{"compound": "Si5C4Ge", "space_group": "Imm2", "method": "DFT (r2SCAN)", "V/N [A^3/atom]": 12}
{"compound": "TiMo2Si6", "space_group": "C222", "system": "+1.5% shear strain between [010] and [001]", "method": "PET-MAD-S 1.6 (machine-learned potential)", "E_strained − E_unstrained [meV atom⁻¹]": 1.233, "shear stress component [GPa]": 2.013}
{"compound": "KRbH2", "space_group": "P4/mmm", "method": "DFT (PBEsol)", "elastic constant C13 [GPa]": -2.74, "elastic constant C33 [GPa]": 54.43, "elastic constant C44 [GPa]": 5.43, "Poisson's ratio (Hill)": 0.210, "polycrystalline longitudinal elastic wave velocity v_l [km/s]": 3.492, "S-wave velocity of the polycrystalline material [km/s]": 2.115}
{"compound": "Nb2W2SSe7", "space_group": "Pm", "system": "biaxially strained by -2% in the (001) plane", "method": "PBE+D3(BJ)", "V/N [A^3/atom]": 19}
{"compound": "Sn3S2Se4", "space_group": "P-3m1", "method": "PBE+D3(BJ)", "mass density [g/cc]": 5.536, "avg. NN distance r_NN [angstrom]": 2.672, "a [angstrom]": 3.783, "length of lattice vector c [angstrom]": 17.82, "average nearest-neighbor distance at the 6-coordinate Sn site [angstrom]": 2.682}
{"compound": "Ca2TiSnO6", "space_group": "P4/mmm", "method": "DFT (PBEsol)", "remark": "doubtful: it includes the strain energy of another functional's geometry", "E_f [eV/atom]": -2.7}
{"compound": "HfP2S6", "space_group": "Fdd2", "method": "TPSS", "calculated minimum direct energy gap [eV]": 2.516}
{"compound": "Al2NP", "space_group": "R3m", "method": "PET-OMat-S (machine-learned potential)", "elastic constant C44 [GPa]": 55.21}
{"compound": "3C-SiC", "space_group": "F-43m", "method": "DFT (PBE)", "V/N [A^3/atom]": 11, "experiment": "volume = 10.35 Å³/atom (diffraction)"}
{"compound": "Cu2InGaO4", "space_group": "P-6m2", "system": "uniaxially strained by +0.75% along [0001]", "method": "PBE0", "calculated band gap E_g [eV]": 2.3}
{"compound": "Ba2TiNbO6", "space_group": "P4/mmm", "method": "DFT (PBE)", "near-Fermi-level density of states (DOS, window half-width ≈ 0.2 eV) [states/eV per atom]": 0.216}
{"compound": "ZrTi9Ge6", "space_group": "Amm2", "system": "-0.8% biaxial strain in the (010) plane", "method": "DFT (PBEsol)", "longest Zr bond length in the first coordination shell [angstrom]": 3.238, "strain perpendicular to the (010) plane [%]": 0.509}